hafnium tungsten nitride (Hf3WN4) [Cmmm, No. 65]; DFT (PBEsol); bulk modulus B_0 306 GPa
La-Zn-Pd compound LaZn4Pd [F-43m, No. 216]; DFT (PBEsol); theoretical bandgap 0.00 eV
niobium rhodium germanide (NbRhGe) [F-43m, No. 216]; WC; electron effective mass m* 0.20 m0
magnesium zinc selenide (MgZn4Se5) [I-4m2, No. 119], (001)-plane biaxial strain: -4.5%; DFT-LDA; cell volume per atom 21.7 A^3/atom
α′-Ag3In [Pm-3m], -1% uniaxial strain along [111]; r2SCAN meta-GGA; near-Fermi-level density of states (DOS, window half-width ≈ 0.2 eV) 0.289 states/eV per atom; Fermi-surface average of v_F 12.68 10⁵ m/s
HP-bismuth(III) oxide [P31c, No. 159], (10-10)-plane biaxial strain: -0.8%; DFT (PBEsol); E_strain 0.669 meV/atom; avg. in-plane stress (+ = tension) -0.894 GPa
lithium thallium iodide (Li2TlI3) [P-4m2, No. 115], 3 GPa; HSE06 hybrid DFT; theoretical E_g^dir 4.103 eV
Hg2SSe4Zn3 [R3m, No. 160], (11-20)-plane biaxial strain: +3.6%; r2SCAN meta-GGA; (11-20) out-of-plane strain -2.845 %
C4Cr3Mo2Nb2V [I4mm, No. 107]; rVV10 (remark: doubtful: it includes the strain energy of another functional's geometry); energy of mixing ΔE_mix (reference states: NbMoCr2C2 and NbMoV2C2, both in space group P4mm) -12.88 meV/atom
mercury cadmium telluride (HgCd3Te4) [Amm2, No. 38]; DFT-LDA (remark: without LO-TO splitting); highest optical phonon frequency at Γ 156 1/cm
Cd2In3AlO8 [R-3m]; PET-OMAD-S (machine-learned potential); cell volume per atom 13.0 A^3/atom
BrCd4Cl7 [Pm, No. 6]; HSE06+D3(BJ); cell volume per atom 24.8 A^3/atom
AgPS [Pnma, No. 62], 4.5 GPa; DFT (PBEsol); cell volume per atom 18.9 A^3/atom
lithium rhodium nickel carbide (LiRh2NiC) [P4/mmm, No. 123]; DFT (PBEsol); theoretical bandgap 0.00 eV
delafossite LaCuO2 [R-3m]; DD-r2SCANH; theoretical bandgap 4.45 eV
Cd-In-Ga compound CdInGa4 [I-4m2, No. 119]; SCAN+rVV10; theoretical bandgap 0.00 eV
Y-Co-Ga compound YCoGa2 [Cmcm, No. 63]; r2SCAN meta-GGA; E_f -0.52 eV atom⁻¹
W-Pt compound WPt2 [Immm, No. 71], -1.5% strain applied along the [100] axis; r2SCAN meta-GGA; near-Fermi-level density of states (DOS, window half-width ≈ 0.2 eV) 0.528 states/eV per atom; Fermi-surface average of v_F 5.979 10⁵ m/s; E_strain 4.313 meV/atom; uniaxial stress (+ tensile, − compressive) -6.479 GPa
platinum gallium silicide (Pt4GaSi) [P4/mmm, No. 123]; MS-PBEl; E_f -0.66 eV atom⁻¹
Hf-Ti-V-Mn compound Hf2TiV6Mn3 [Immm, No. 71]; r2SCAN meta-GGA; cell volume per atom 14.0 A^3/atom
niobium palladium carbide (Nb2PdC) [R-3m, No. 166]; DFT (PBEsol); cell volume per atom 14.1 A^3/atom
BaIrO6Si [P312, No. 149], -2% strain applied along the [11-20] axis; HSE06 hybrid DFT; magnetization M 0.33 Bohr magnetons per atom
CuMnAs [P4/nmm]; MS-B86bl (remark: not the ground state); magnetization M 1.16 Bohr magnetons per atom
Pt-Ni-Cu-Al compound PtNiCuAl3 [P4mm, No. 99]; HSE06 hybrid DFT; E_f -0.69 eV atom⁻¹
As3PTe6 [Cm, No. 8]; rVV10; bulk modulus B_0 29 GPa
Pd-Fe compound Pd7Fe [Fm-3m, No. 225]; r2SCAN+rVV10; near-Fermi-level density of states (DOS, window half-width ≈ 0.2 eV) 1.002 states/eV per atom; spin polarization ratio near the Fermi energy -64.96 %; largest on-site spin moment 3.625 μ_B
As4Hg2SiSn [I-4, No. 82]; DFT-LDA; cell volume per atom 25.4 A^3/atom
wurtzite-derived Mg2N3P, (100)-plane biaxial strain: -2%; DFT (PBEsol); lowest zone-centre optic mode frequency (negative when imaginary) 242.9 1/cm; lattice thermal conductivity at 300 K, averaged over x, y and z 26.36 W/(m·K); κ_l,avg (300 K, no isotope scattering) 27.03 W/(m·K)
GeSn2 [P3m1, No. 156], +4.5% strain along the [0001] axis, no transverse cell relaxation; r2SCAN meta-GGA; lowest zone-centre optic mode frequency (negative when imaginary) 27.02 1/cm
beta-divanadium hydride [C2/m, No. 12]; HSE06 hybrid DFT; theoretical bandgap 0.00 eV [lab value: VH0.5 (alloy): band gap 0 eV (a metal, no gap)]
barium ruthenium aluminum oxide (Ba2RuAlO6) [Fm-3m, No. 225], +3% shear, axes [110] and [001]; HSE12 (remark: not the ground state); largest on-site spin moment 1.814 μ_B; E_strain 4.821 meV/atom; tangential stress 4.260 GPa
orthorhombic platinum silicide [Pnma, No. 62], +1% strain applied along the [001] axis; mBEEF; cell volume per atom 14.6 A^3/atom [lab value: unstrained PtSi (Pnma): volume 14.79 Å³/atom (diffraction)]